| Formula | Space group | System | expt. | Functional | Remark | Result |
|---|---|---|---|---|---|---|
| Hf3C2 | C2/m | - | - | PBEsol | - | lattice constant a 5.654 Å; lattice constant b 3.263 Å; lattice constant c 8.119 Å; density 12.76 g/cm³; mean distance to the nearest neighbour 2.246 Å; mean distance from Hf to its 3 nearest neighbours 2.260 Å |
| Pt4Pd5In4 | P-1 | - | - | r2SCAN | - | lattice constant a 4.116 Å; lattice constant b 7.492 Å; lattice constant c 7.493 Å |
| AlB3P4 | R3m | Sb substituting for P (Sb(P)) (site 3 of 4), 1 in 16 | - | r2SCAN | - | lattice constant a 3.296 Å; lattice constant c 35.03 Å; mean distance from the doped site to its nearest neighbour 2.281 Å; change in volume per atom 0.294 % |
| InAl2As3 | P1 | - | - | r2SCAN | - | lattice constant a 4.112 Å; lattice constant b 7.130 Å; lattice constant c 10.88 Å |
| V3Cr4 | R3m | - | - | r2SCAN | - | lattice constant a 4.067 Å; lattice constant c 17.62 Å; density 7.122 g/cm³; mean distance to the nearest neighbour 2.464 Å; shortest distance between two atoms 2.427 Å |
| Ca2NiAgC | P4/mmm | - | - | r2SCAN | - | lattice constant a 5.156 Å; lattice constant c 3.590 Å |
| orthorhombic perovskite potassium manganese trifluoride | Pnma | O substituting for F (O(F)) (3-fold site), 4.17% O | - | r2SCAN | not the ground state | lattice constant a 5.838 Å; lattice constant b 8.382 Å; lattice constant c 5.837 Å; mean distance from the doped site to its 2 nearest neighbours 1.892 Å; change in volume per atom -1.951 % |
| RhTe6Br3 | R-3c | I substituting for Br, 1 in 12 | - | r2SCAN+D3(BJ) | - | lattice constant a 14.85 Å; lattice constant c 9.831 Å; mean distance from the doped site to its 2 nearest neighbours 3.068 Å; change in volume per atom 0.975 % |
| NbIr3 | P63/mmc | - | NbIr3 (L12, Pm-3m): density 18.8 g/cm³ | r2SCAN | - | lattice constant a 5.544 Å; lattice constant c 4.455 Å; density 18.75 g/cm³; mean distance to the nearest neighbour 2.735 Å; shortest distance between two atoms 2.727 Å |
| MnIr5 | Cmmm | - | - | PBEsol | - | lattice constant a 3.797 Å; lattice constant b 11.36 Å; lattice constant c 3.795 Å; density 20.62 g/cm³; mean distance to the nearest neighbour 2.663 Å; shortest distance between two atoms 2.662 Å |
| TiPdGe | P-62m | - | a = 6.603, c = 3.7 Å (X-ray diffraction) | r2SCAN | - | lattice constant a 6.593 Å; lattice constant c 3.717 Å |
| Ba2ScP2 | C2/c | - | - | r2SCAN | - | lattice constant a 9.678 Å; lattice constant b 13.06 Å; lattice constant c 6.580 Å |
| La2Ir4InAs3 | P-4m2 | Ge substituting for As (Ge(As)) (8-fold site), 1 in 12 | - | r2SCAN | - | lattice constant a 4.199 Å; lattice constant c 10.94 Å; mean distance from the doped site to its 8 nearest neighbours 2.810 Å; change in volume per atom -0.059 % |
| CuIrGeS4 | Imma | - | - | r2SCAN | - | lattice constant a 6.985 Å; lattice constant b 7.116 Å; lattice constant c 9.800 Å |
| ordered Hf0.875Ti0.125C | R-3m | Zr substituting for Hf (Zr(Hf)) (site 2 of 4), 1 in 21 | - | r2SCAN | - | lattice constant a 3.261 Å; lattice constant c 63.75 Å; mean distance from the doped site to its 6 nearest neighbours 2.327 Å; change in volume per atom 0.197 % |
| SrRhCoSi2 | I-4m2 | Ge substituting for Si (Ge(Si)), 1 in 10 | - | r2SCAN | - | lattice constant a 4.028 Å; lattice constant c 10.71 Å; mean distance from the doped site to its 4 nearest neighbours 2.411 Å; change in volume per atom 0.667 % |
| In2Te5 (diindium pentatelluride) | P1 | Mn substituting for In (Mn(In)) (site 2 of 2), 1 in 8 | - | r2SCAN+D3(BJ) | - | lattice constant a 4.333 Å; lattice constant b 8.488 Å; lattice constant c 13.66 Å; mean distance from the doped site to its 4 nearest neighbours 2.757 Å; change in volume per atom -1.236 % |
| ordered Ta3W0.5Mo0.5 | I4/mmm | - | - | r2SCAN | - | lattice constant a 4.600 Å; lattice constant c 13.14 Å |
| ScZr2PdCu2Al3 | Amm2 | - | - | r2SCAN | - | lattice constant a 4.055 Å; lattice constant b 11.37 Å; lattice constant c 6.607 Å |
| LaMnF5 | C2/c | - | - | r2SCAN | not the ground state | lattice constant a 9.505 Å; lattice constant b 6.955 Å; lattice constant c 8.046 Å |
| Li2LaYTe4 | P2/m | Na substituting for Li (Na(Li)) (site 2 of 2), 1 in 8 | - | r2SCAN | - | lattice constant a 7.605 Å; lattice constant b 4.470 Å; lattice constant c 7.751 Å; mean distance from the doped site to its 6 nearest neighbours 3.130 Å; change in volume per atom 1.348 % |
| Sr2Bi2O5 | Pnma | Ge substituting for Bi (Ge(Bi)) (site 1 of 2), 1 in 8 | - | HSE06 | - | lattice constant a 14.47 Å; lattice constant b 6.147 Å; lattice constant c 7.657 Å; mean distance from the doped site to its 3 nearest neighbours 1.775 Å; change in volume per atom -1.252 % |
| NbMo2CrN4 | P3m1 | F substituting for N (next to 6 Mo), 1 in 16 | - | r2SCAN | - | lattice constant a 2.844 Å; lattice constant c 11.30 Å; mean distance from the doped site to its 6 nearest neighbours 2.360 Å; change in volume per atom 2.150 % |
| CuAl2-type AgIn2 | - | Ir substituting for In (Ir(In)), 1 in 16 | - | r2SCAN | - | lattice constant a 6.849 Å; lattice constant c 5.690 Å; mean distance from the doped site to its 15 nearest neighbours 3.387 Å; change in volume per atom -1.134 % |